First-principles data

GeSb2Te4 (R-3m), Bi substituting for Ge, 1 in 4 | DFT-PBE | substitution energy: -0.37 eV
zinc blende CdS (F-43m), (110) facet, 12.6 Å thick | DFT-PBE | mean distance to the nearest neighbour: 2.515 Å | distance between the film's outermost nuclei: 10.77 Å | shortest distance between two atoms: 2.478 Å
bronze-phase TiO<sub>2</sub>, (001) facet, 12.5 Å thick | DFT-PBE | ionization potential: 6.92 eV [experiment: TiO2 (P42/mnm): ionisation energy = 7.57 eV (single crystal, (001) face, UPS work function plus XPS valence-band edge)]
SnC (P6<sub>3</sub>mc), neutral vacant Sn site (Va<sub>Sn</sub>) (site 4 of 4), 48 atoms/cell | HSE06+D3(BJ) | calculated gap between filled and empty levels: 0.517 eV | largest spin moment on one atom: 0.612 μB
InGa2N3 (P3m1) | WC | calculated widest gap near the Fermi level: 0.246 eV | calculated gap between filled and empty levels: 0.246 eV
Zr2GaBi (Amm2), (010) surface, 5.9 Å film | DFT-PBE (remark: doubtful: it includes the strain energy of another functional's geometry) | surface energy: 1.43 J/m²
Al<sub>6</sub>PAs<sub>5</sub> (Cm) | DFT-r2SCAN | calculated widest gap near the Fermi level: 1.732 eV | calculated gap between filled and empty levels: 1.732 eV
Mn3Sn (P63/mmc), (0001) surface, 6.5 Å film | DFT-PBE | net moment: 1.60 μB per atom
TaSiC2 (P3m1) | DFT-PBE | density of states within about 0.4 eV of the Fermi level: 0.356 states/eV per atom
ordered In<sub>0.25</sub>Al<sub>0.75</sub>N (P3m1), Si-on-Al substitution (Si<sub>Al</sub>) (site 1 of 3), 1 out of 12 | DFT-PBEsol | substitution energy: 1.40 eV
MgHg<sub>2</sub>STe<sub>2</sub> (P3m1), (11-20) facet, 4.5 Å thick | PBEsol+D3(BJ) | ionization potential: 5.49 eV
ZrWC (P3m1), (11-20) facet, 7.8 Å thick | DFT (LDA) | density of states within about 0.2 eV of the Fermi level: 0.711 states/eV per atom
2H-SnS2 (P-3m1), sheet, 3 layers | r2SCAN+D3(BJ) | electron affinity: 5.19 eV [experiment: SnS2 (P-3m1): electron affinity = 4.16 eV (single crystal, 300 K, slight surface contamination, possible band bending, XPS and IPES)]
PtCuAl<sub>4</sub> (R-3m), (11-20) facet, 8.2 Å thick | r2SCAN+SOC | density of states within about 0.2 eV of the Fermi level: 0.394 states/eV per atom
MoCo<sub>2</sub>B<sub>4</sub> (Immm) | DFT-PBE | energy of formation: -0.41 eV per atom
In3GaP4 (Cm), (010) surface, 10.2 Å film | DFT-r2SCAN | mean distance to the nearest neighbour: 2.442 Å | distance between the film's outermost nuclei: 8.792 Å | shortest distance between two atoms: 2.307 Å